Calculated properties

crystal; space group; case; lab value; method; remark; result
tungsten rhenium molybdenum oxide W2ReMoO8; -; nanosheet; -; rev-vdW-DF2; doubtful; N(E) within ~0.4 eV of EF 0.273 states/eV per atom
gold gallium telluride AuGaTe2; P3m1, no. 156; (11-20) surface, 8.8 Å thick layer; -; PBE+D3(BJ); -; calculated VBM–CBM gap 0.83 eV
lead tin selenide PbSn4Se5; I4/mmm, no. 139; (100) surface, 8.6 Å thick layer; -; LDA; -; VBM depth below vacuum 4.86 eV
beta-Si3N4; P63/m; In substituting for Si, 16.7% In; undoped Si3N4 (amorphous): band gap 5.0 eV (stoichiometric); r2SCAN; -; "calculated largest spacing between adjacent energy levels near the Fermi level 3.754 eV; calculated occupied-unoccupied gap 0.000 eV"
strontium iron arsenide SrFe2As2; I4/mmm, no. 139; (101) surface, 3.8 Å thick layer; -; PBE; doubtful; conduction band minimum below the vacuum level 4.19 eV
orthorhombic PdSe2; -; neutral Li_i defect, 24 atoms per supercell; -; optB88-vdW; -; N(E) within ~0.4 eV of EF 0.590 states/eV per atom
fcc Al; -; -; volume 16.41 Å³/atom (diffraction); EAM (force field); -; average volume per atom 16.4 Å^3/atom
ordered In0.25Al0.75Sb; Pmm2, no. 25; -; -; MACE-MPA-0 (machine-learned potential); -; bulk modulus B 49 GPa
Cd2ZnS2Se; Imm2, no. 44; Br_Se defect, 1-in-5 replacement; -; PBEsol; -; "lattice parameter a 4.098 Å; lattice parameter b 12.22 Å; c-axis length 5.816 Å; mean dopant-site bond length (CN = 4) 2.777 Å; relative change in volume per atom 2.228 %"
Si2GeSn; R3m; (11-20) surface, 4.1 Å film, hydrogen-capped; -; LDA; -; conduction band minimum below the vacuum level 3.09 eV
spinel MgIn2O4; -; -; -; r2SCAN; -; "Poisson's ratio (Hill) 0.308; longitudinal wave speed cL in a polycrystal 6.303 km/s; polycrystalline shear wave velocity 3.320 km/s; θD from the mean sound velocity 472.7 K"
Al2Si2O7; -; (001)-cut slab, thickness ≈ 9 Å, indices referred to the ordered cell, Sc substituted for the outermost Al; -; HSE06; -; VBM depth below vacuum 4.36 eV
BiSeI; Pnma, no. 62; (010) surface, 4.2 Å thick layer; "BiSeI (Pnma): ionisation energy 6.3 eV (approximate; BiOI contamination observed on sample surface)"; PBE; -; VBM depth below vacuum 6.00 eV
alpha-LiAlO2; -; (11-20) surface, 12.7 Å thick layer; -; HSE06; -; conduction band minimum below the vacuum level 1.94 eV
spinel MgGa2O4; -; neutral Mg_Ga defect, 28-atom supercell, referenced to the pure elements; -; PBE+D3; doubtful: it includes the strain energy of another functional's geometry; formation enthalpy 0.80 eV
NaLiTaNbO6; C2; -; -; MACE-MPA-0+D3(BJ) (machine-learned potential); doubtful: the cell and its end members may not have kept one structure; formation energy referenced to the C2 phases of Li2TaNbO6 and Na2TaNbO6 0.672 meV atom⁻¹